First-principles data

L21 MnFe₂Si by MACE-MPA-0 (machine-learned potential) => volume 10.9 Å3/atom; vs experiment: volume 10.92 Å³/atom (diffraction)
CuCdGaS3 [Cm] by r2SCAN => volume 20.7 Å3/atom
tetragonal Ir₂AgAuSn₈ [I4/mmm] by r2SCAN+SOC => volume 23.2 Å3/atom
triclinic MgIn₂SeSTe₂ [P1] by PBEsol => volume 30.6 Å3/atom
trigonal Eu₂O₂Se [P3̄m1], -1% strain applied along the [112̄0] axis by HSE06 => volume 18.2 Å3/atom
Ag2CuSbTe4 [I-42m], -1% uniaxial strain along [100] by PBEsol => volume 30.2 Å3/atom
monoclinic MgMn₃SeSTe₂ [Pm] by PBEsol (remark: not the ground state) => volume 26.8 Å3/atom
monoclinic Ag₂PbSnS₂Se₂ [C2] by PBEsol => volume 24.7 Å3/atom